DFT results

Pt2 Re2 Se5 Te3 (P3m1, trigonal) | r2SCAN+D3(BJ) (remark: doubtful) | maximum local spin moment 0.787 Bohr magnetons
Cs2 F6 Re1 (P-3m1, trigonal) | mBJ | maximum local spin moment 2.703 Bohr magnetons
C<sub>14</sub>H<sub>16</sub>Cu<sub>2</sub>N<sub>8</sub>S<sub>4</sub> (P-1, triclinic), at 0.5 GPa | r2SCAN+D3(BJ) | maximum local spin moment 0.510 Bohr magnetons
Cs4 Ir1 S4 (C2/m, monoclinic), -1.5% [100] uniaxial strain | DFT (r2SCAN) (remark: not the ground state) | maximum local spin moment 1.378 Bohr magnetons | E<sub>strain</sub> 0.393 meV/atom | longitudinal stress in uniaxial tension (+) or compression (−) -0.231 GPa
SrSc2FeO6 (R-3) | hybrid DFT (HSE06) | maximum local spin moment 2.048 Bohr magnetons
Ba2ScFeO6 (P4/mmm), P4/mmm order with 67% unlike pairs | TASK | maximum local spin moment 3.101 Bohr magnetons
BaLa2MnS5 (I4/mcm), spins ferromagnetic | DFT (PBEsol) | maximum local spin moment 3.894 Bohr magnetons [lab value: BaLa2MnS5 (I4/mcm): ordered moment = 4.21 μB (for Mn, 7 K, powder neutron diffraction)]
Co1 F4 Rb2 (I4/mmm, tetragonal), AFM, alternating (110) planes | DFT (PBEsol) | maximum local spin moment 2.529 Bohr magnetons | energy relative to the ferromagnetically initialized state -12.94 meV per Co atom
Cl1 Eu1 H1 (P4/nmm, tetragonal) | MVS | maximum local spin moment 6.625 Bohr magnetons
Ni3 O6 Pt1 (R3, rhombohedral) | hybrid DFT (HSE06) (remark: not the ground state) | maximum local spin moment 1.674 Bohr magnetons
Li1 Na1 O7 V3 (Fmmm, orthorhombic) | DFT (r2SCAN) | maximum local spin moment 0.940 Bohr magnetons
Fe15 Mn1 (Pm-3m, cubic) | DFT (r2SCAN) (remark: doubtful: the run may have ended in a false, metastable or unconverged electronic or spin state) | maximum local spin moment 3.488 Bohr magnetons